Crystal  Space group  System  Functional  Remark  Result  measured
SnO2 (tin dioxide)  No. 180  -  PBE+D3(BJ)  -  computed min. direct gap 1.928 eV  SnO2 (P42/mnm): band gap 3.6 eV (300 K, optical)
RuSi2  No. 225  -  PET-OMat-S (machine-learned potential)  doubtful: the cell is unstable against strain in DFT  G_VRH 43.74 GPa; VRH Young's modulus 120.8 GPa; elastic modulus C11 214.8 GPa; elastic modulus C12 145.2 GPa; elastic modulus C44 50.99 GPa  -
Sn4Se5S3  No. 8  +0.5% [100] uniaxial strain  r2SCAN+D3(BJ)  -  electron band mass 0.36 m0  -
Si8C5Ge3  No. 8  uniaxial strain ∥ [001]: +2.4%, transverse dimensions constant  DFT (r2SCAN)  -  computed energy gap 0.00 eV  -
In3Ga3P5As  No. 156  -  PET-MAD-S 1.6 (machine-learned potential)  -  bulk modulus 69 GPa  -
Fe3Ni3C2  No. 5  -4.5% [001] uniaxial strain  PET-OMat-S (machine-learned potential)  -  volume per atom 9.8 Å³ per atom  -
CaZn3O4  I-42m  -  DFT (PBEsol)  without LO-TO splitting  ω_max(Γ) 526 cm-1  -
Ga2PAs  No. 156  -  DFT (PBE)  -  volume per atom 22.6 Å³ per atom  -
TaNb3Co8  No. 160  under biaxial strain of +3% in the (0001) plane  DFT (PBEsol)  -  unit cell dimension a 4.840 Å; lattice parameter c 22.57 Å; theoretical density 10.13 g/cm^3; mean distance to the closest neighbouring atom 2.464 Å; d_min(Nb–first shell) 2.695 Å; longest Nb bond length in the first coordination shell 2.965 Å  -
MoReSn2S8  No. 156  -  PBE+D3(BJ)  -  enthalpy of formation -0.38 eV per atom  -
Sc4GaN5  No. 12  -  PET-MAD-S 1.6 (machine-learned potential)  -  enthalpy of formation -1.80 eV per atom  -
SnSiO4  No. 5  uniaxial strain ∥ [001]: +3%, transverse dimensions constant  DFT (PBEsol)  doubtful  harmonic mean of the directional hole effective masses 5.892 m0  -